Calculated properties

1. hexagonal MgAu₆Ag (P6̄m2), substitutional Li impurity at the Au site (LiAu) (site 2 of 2), 1 in 18: DFT-PBEsol energy of substitution -0.89 eV
2. monoclinic NiV₂S₄ (001) surface (C2/m), 5.2 Å film: AM05 vacuum work function 5.08 eV
3. rhombohedral IrPt₃Sb₈ (R3̄): PET-MAD-S 1.6 (machine-learned potential) bulk modulus B 109 GPa
4. trigonal Ca₃Pd₉B₂Sn (P3̄m1), substitutional Cd impurity at the Ca site (CdCa) (12-fold site), 1 in 6: DFT-HSE06 density of states within about 0.4 eV of the Fermi energy 0.267 states/eV per atom
5. monoclinic Sc₂Pt₂Ga₃Al (Cm): r2SCAN+SOC calculated Eg 0.00 eV
6. orthorhombic La₃InO₆ (Cmc2₁), substitutional P impurity at the O site (PO) (site 4 of 4), 1 in 24: DFT-HSE06 a 9.534 Å, b lattice parameter 12.04 Å, lattice constant c 5.885 Å, average distance from the dopant site to its nearest neighbor 2.522 Å, volume change per atom 3.184 %
7. TiNbPdZn (P4mm), neutral O interstitial, 32-atom cell, from the pure elements: DFT-PBEsol formation energy E_f -4.56 eV
8. tetragonal Ir₃RhIn₄ (I4/mmm): r2SCAN+SOC density of states within about 0.2 eV of the Fermi energy 0.473 states/eV per atom
9. cubic BN (boron nitride) (F4̄3m): evGW0@r2SCAN calculated maximum gap around the Fermi energy 6.060 eV, calculated electronic gap between occupied and empty levels 6.060 eV [expt.: band gap 6.4 eV (cubic)]
10. tetragonal NbPd₁₄Au (P4/mmm), neutral antisite Au on the Pd sublattice (AuPd) (site 2 of 5), 32-atom cell: DFT-r2SCAN density of states within about 0.4 eV of the Fermi energy 0.985 states/eV per atom
11. PtO2 (Pa-3), (110) surface, 10.4 Å film: DFT-PBEsol conduction band minimum below the vacuum level 6.27 eV
12. tetragonal HfTiIr₄Zn₂ (P4/mmm), substitutional Mn impurity at the Ti site (MnTi), 1 in 4: r2SCAN+rVV10 energy of substitution 1.63 eV
13. orthorhombic TiRu₆Si₅ (Cmmm): DFT-PBEsol wavenumber of the lowest-lying optical phonon at the Brillouin zone centre (negative if imaginary) 86.67 1/cm
14. Hf5Ru3 (P4/mmm), Au substituting for Ru (site 1 of 2), 1 in 12: r2SCAN+SOC density of states within about 0.4 eV of the Fermi energy 0.673 states/eV per atom
15. Mn₂ZrGe₂, (100)-oriented slab, about 8 Å thick (on the ordered crystal's own axes): DFT-r2SCAN density of states within about 0.2 eV of the Fermi energy 0.551 states/eV per atom, spin polarization near the Fermi level -23.97 %, largest atomic spin magnetic moment 4.039 μB
16. rhombohedral CoRh₂Se₃S (R3̄m): HSE03 calculated Eg 0.00 eV
17. monoclinic LaCoAl (C2/m): DFT-PBEsol E_form -0.41 eV/atom
18. tetragonal SrCuIn₃ (I4mm), substitutional Ag impurity at the Cu site (AgCu), 1 in 5: DFT-PBEsol a 4.527 Å, lattice constant c 11.96 Å, average nearest-neighbor distance at the 5-coordinate dopant site 2.765 Å, volume change per atom 1.448 %
19. monoclinic SnC₂O₄ (tin(II) oxalate) (C2/c), substitutional Ge impurity at the Sn site (GeSn), 1 in 6: DSH calculated maximum gap around the Fermi energy 5.179 eV, calculated electronic gap between occupied and empty levels 5.179 eV
20. orthorhombic calcium titanate (Pnma): DFT-r2SCAN a 5.451 Å, b lattice parameter 7.624 Å, lattice constant c 5.362 Å [expt.: a = 5.439, b = 7.642, c = 5.382 Å (powder XRD, on the paper's own axes)]
21. monoclinic NbW₄S₈Se₂ (Cm), neutral W vacancy defect (VW) (next to 4 S and 2 Se), 30-atom cell: DFT-r2SCAN density of states within about 0.4 eV of the Fermi energy 0.319 states/eV per atom
22. orthorhombic BeZnS₂ (Pna2₁), substitutional Cu impurity at the Zn site (CuZn), 1 in 8: r2SCAN+D3(BJ) energy of substitution 2.05 eV
23. trigonal W₅CrN₆ (P3m1), neutral W vacancy defect (VW) (site 5 of 5), 48-atom cell, from the pure elements: SevenNet-0 (machine-learned potential) formation energy E_f 1.41 eV
24. orthorhombic SrCaMgP₂ (Cmc2₁): r2SCAN+D3(BJ) E_form -1.29 eV/atom